First-principles data

formula  symmetry  method  average volume per atom [Å³ per atom]  experiment
TaCr2  No. 141  DFT (PBEsol)  13.4  TaCr2 (P63/mmc): volume 14.11 Å³/atom (diffraction)
La3Al2Ga2  Immm  PET-MAD-S 1.6 (machine-learned potential)  26.6  -
Mg2HfZr3N6  No. 12  DFT (PBEsol)  11.3  -
Ga4AlPSb4  No. 8  PET-OMat-S (machine-learned potential)  28.2  -